First-principles data

GGA-PBEsol run on CoGe₂Ni₂PdSi₂ [Pm, no. 6] finished: volume = 13.1 Å^3/atom
GGA-PBEsol run on HfO₆Sr₂Ti [Pmm2, no. 25], biaxially strained by -1.5% in the (010) plane finished: E_strained − E_unstrained = 6.427 meV atom⁻¹, average in-plane stress (tensile positive) = -5.253 GPa
GGA-PBE run on SSeZn₂ [R3m, no. 160], +0.75% axial strain in the [1-100] direction finished: E_strained − E_unstrained = 0.235 meV atom⁻¹, longitudinal stress in uniaxial tension (+) or compression (−) = 0.612 GPa
GGA-PBEsol run on Co₂OS [P3m1, no. 156] finished: formation energy = -0.57 eV/atom
GGA-PBEsol run on ZrNbRe2 [C2/m] finished: volume = 16.4 Å^3/atom
GGA-PBEsol run on Pb₃Sn₅ [C222, no. 21] finished: calculated band gap = 0.00 eV
LDA run on Pt₂SSe₇V₂ [P3m1, no. 156] finished: total magnetic moment per atom = 0.21 μB/atom
CHGNet 0.3.0 (machine-learned potential) run on face-centered cubic metallic rhodium finished: polycrystalline longitudinal sound velocity = 5.004 km s⁻¹, isotropic aggregate V_S = 2.156 km s⁻¹, θ_D from elastic constants = 299.2 K [measured: longitudinal speed of sound = 6190 m/s, transverse speed of sound = 3470 m/s, or 3.47 km/s, Debye temperature = 480 K (compiled low-temperature limit)]
revPBE run on Zn2Ta2O7 [Fd-3m] (remark: doubtful: it includes the strain energy of another functional's geometry) finished: formation energy = -2.15 eV/atom
MEAM (force field) run on Co₅MnNi₄ [P3m1, no. 156], -3% axial strain in the [1-100] direction finished: E_strained − E_unstrained = 7.828 meV atom⁻¹, longitudinal stress in uniaxial tension (+) or compression (−) = -7.546 GPa
MACE-MPA-0+D3(BJ) (machine-learned potential) run on Ba₂O₉SrTi₃ [Pm, no. 6] finished: volume = 12.7 Å^3/atom
HSE run on S₆TiWZr, nanosheet finished: calculated band gap = 0.00 eV
PET-OMat-S (machine-learned potential) run on GeMoSi₃W [Amm2, no. 38] finished: volume = 14.0 Å^3/atom
GGA-PBE run on Al₅CoCuIrNi₂ [Pm, no. 6] finished: electronic density of states near the Fermi level (within about 0.2 eV) = 0.363 states/eV per atom, spin polarization P close to the Fermi level = 0.41 %, maximum site-projected spin moment = 0.274 μB
GGA-PBEsol run on Be2Ge [Fm-3m], +2.25% biaxial strain in the (110) plane finished: volume = 13.1 Å^3/atom
GGA-PBEsol run on Nb₄OP₂ [P-6m2, no. 187], fixed V₄P₂O cell finished: electronic density of states near the Fermi level (within about 0.2 eV) = 0.630 states/eV per atom